Gd2S3-type Y2O3, +1.6% biaxial strain in the (001) plane by SOGGA11-X => theoretical energy band gap 6.39 eV [measured: unstrained Y2O3 (Ia-3): band gap 5.6 eV (approximate value)]
corundum-type In2S3, +1.5% uniaxial strain along [0001] by DFT (LDA) => theoretical energy band gap 0.20 eV [measured: unstrained In2S3 (β, I41/amd): band gap 2.0 eV (direct)]
Cu2ZnSnS4 (space group Ama2), +0.8% uniaxial strain along [100] by hybrid DFT (HSE06) => theoretical energy band gap 0.00 eV
rutile WO2 (space group P42/mnm), +0.5% biaxial strain in the (100) plane by hybrid DFT (HSE06) => theoretical energy band gap 0.00 eV
rhombohedral Se (space group R-3), at 1.5 GPa by DD-r2SCANH => theoretical energy band gap 1.95 eV [measured: Se (rhombohedral (Se6 rings), R-3) at ambient pressure: band gap 1.9 eV]
tetragonal NaCs2SbO4 (space group I-4) by hybrid DFT (HSE06) => theoretical energy band gap 4.50 eV
tetragonal UK2O4 (space group I4/mmm) by TASK => theoretical energy band gap 2.46 eV
LiSr2AuO4 (space group P4/mmm), -1% biaxial strain in the (001) plane by hybrid DFT (HSE06) => theoretical energy band gap 2.95 eV
Ti2Pt2SiGe (space group P21/m), at 8 GPa by GAM => theoretical energy band gap 0.00 eV
ScMnSi (space group Pnma) by MVS => theoretical energy band gap 0.00 eV
InSb (space group Cmcm), +4.5% shear strain between [010] and [100] by DFT (r2SCAN) => theoretical energy band gap 0.00 eV [measured: unstrained InSb (ZnS type, F-43m): band gap 0.17 eV (298 K)]
cubic MnMgF6 (space group Fm-3m), spins up-down-up-down by PBEsol+U => theoretical energy band gap 2.72 eV
monoclinic HgAgKS2 (space group C2/m) by DFT-PBEsol => theoretical energy band gap 0.34 eV
orthorhombic InCu3SrSe4 (space group Ama2) by PBE0 => theoretical energy band gap 2.20 eV
trigonal ordered Hf1.5Zr0.5CS (space group P-3m1) by DFT-PBEsol => theoretical energy band gap 0.00 eV
tetragonal SnHgAgCuTe4 (space group I-4), +1.5% biaxial strain in the (001) plane by hybrid DFT (HSE06) => theoretical energy band gap 0.16 eV
C19H14F6N2 (space group P-1), at 1.5 GPa by HSE06+D3 => theoretical energy band gap 2.56 eV
YNbO4 (space group P-4m2) by MGGAC => theoretical energy band gap 2.18 eV [measured: YNbO4 (monoclinic fergusonite, C2/c): band gap 4.56 eV (powder, 300 K, diffuse reflectance)]
tetragonal MoW6Nb (space group P4/mmm) by DFT (LDA) => theoretical energy band gap 0.00 eV
wurtzite MgTe (space group P63mc) by PBEsol+D3(BJ)+SOC => theoretical energy band gap 2.13 eV [measured: band gap 3.49 eV (β, wurtzite, direct)]
tetragonal Fe5B2Si (space group I4/mcm), at 6 GPa by DFT-PBEsol => theoretical energy band gap 0.00 eV [measured: Fe5B2Si (I4/mcm) at ambient pressure: band gap 0 eV (metallic, no gap)]
CCl2F2 (space group Fdd2) by HSE06+D3 => theoretical energy band gap 7.62 eV
tetragonal PtPb4Se2Te3 (space group I4mm) by hybrid DFT (HSE06) => theoretical energy band gap 0.00 eV
monoclinic In2ScSiS2 (space group C2/c), at 2 GPa by BEEF-vdW => theoretical energy band gap 0.00 eV
orthorhombic HgCd2S3 (space group Imm2) by PBEsol+D3 => theoretical energy band gap 0.42 eV
tetragonal Yb4Sb2O (space group I4/mmm), on the lattice of Yb4As2O by PBE0 (remark: 4f levels left out) => theoretical energy band gap 1.33 eV
Sc6NiPt3Cu6 (space group P-6), at 1.5 GPa by DFT-PBEsol => theoretical energy band gap 0.00 eV
tetragonal Ni3Rh5 (space group I-4m2) by HSEsol => theoretical energy band gap 0.00 eV
tetragonal PtCaSb2 (space group P4/nmm), on the lattice of CaNiSb2 by hybrid DFT (HSE06) => theoretical energy band gap 0.00 eV
trigonal AlCuF6 (space group P-3) by hybrid DFT (HSE06) (remark: doubtful) => theoretical energy band gap 3.52 eV
tetragonal Sc4Ge2N (space group I4/mmm) by hybrid DFT (HSE06) => theoretical energy band gap 0.00 eV
tetragonal AlZnCo2Rh2Ti2 (space group P-4m2) by HSE03 => theoretical energy band gap 0.00 eV